Calculated properties

| crystal | symmetry | case | experiment | method | remark | result |
|---|---|---|---|---|---|---|
| C1 La1 Mn2 Si2 | No. 123 | AFM, alternating (100) planes | - | PBEsol | - | net spin moment 0.00 μB per atom |
| Mn-Cu compound MnCu5 | No. 65 | - | - | PBEsol | - | density of states N(E) averaged over approximately E_F ± 0.2 eV 0.441 states/eV per atom; near-E_F spin polarization -38.32 %; maximum site-projected spin moment 3.499 μ_B |
| C16H11IO | No. 1 | - | - | r2SCAN+D3(BJ) | - | reciprocal of the direction-averaged inverse hole effective mass 2.437 m_0 |
| calcium indium iodide (CaInI3) | No. 160 | - | - | TASK | - | m_e* 0.86 m_0 |
| vanadium manganese silicide (VMn2Si) | No. 123 | - | - | TM | - | average volume per atom 11.2 Å³/atom |
| vacancy-ordered double perovskite Rb2PtCl6 | - | +1% (001) biaxial strain, out-of-plane dimension fixed | - | PBEsol | without LO-TO splitting | highest optical phonon frequency at Γ 337 cm-1 |
| C4HN5 | No. 14 | 2 GPa | - | r2SCAN+D3(BJ) | - | maximum first-shell C–neighbour separation r_max 1.411 Å; volumetric change -9.754 % |
| Rh-Co compound Rh5Co | No. 164 | - | - | HSE06 | doubtful | ΔH_f -0.04 eV/atom |
| barium cobalt tungsten oxide (Ba2CoWO6) | No. 225 | - | ordered moment 2 μB (for Co, at 2 K, by neutron diffraction, on a powder) | PBEsol | - | stiffness matrix element C44 85.66 GPa; maximum site-projected spin moment 2.587 μ_B; Hill-averaged Poisson ratio 0.314; polycrystalline longitudinal elastic wave velocity v_l 5.440 km/s; polycrystalline shear wave velocity 2.833 km/s; elastic Debye temperature θ_D 402.4 K |
| YAuGa | C2/m | - | - | HSE12s+SOC | - | density of states N(E) averaged over approximately E_F ± 0.2 eV 0.323 states/eV per atom |
| magnesium sodium aluminum selenide (Mg2NaAlSe4) | No. 121 | - | - | EV93 | - | ⟨ε_∞⟩ 4.272; long-wavelength refractive index n_∞ averaged over polarisation directions 2.067; linear birefringence (e-ray index minus o-ray index) 0.007 |
| Cs1 Ge1 I1 O6 | No. 149 | - | - | PBEsol | - | average volume per atom 16.8 Å³/atom |
| Ta-Mo-W-Co compound TaMoW2Co8 | No. 156 | - | - | LAK | doubtful: it includes the strain energy of another functional's geometry | ΔH_f 0.39 eV/atom |
| Ir3RuSe8 | R-3 | - | - | PBEsol+DMFT | - | largest local d moment surviving at long times in the paramagnet 0.117 μ_B; maximum short-time (τ = 0) d-shell moment 1.350 μ_B; mass enhancement factor 1.020 |
| tin lead cadmium selenide (Sn4PbCdSe6) | No. 12 | - | - | TPSS | - | median optical transition energy 2.087 eV |
| Ge5 Pb3 Se2 Te6 | No. 8 | [100] axis strained uniaxially by +0.5% | - | r2SCAN | - | m_e* 0.41 m_0 |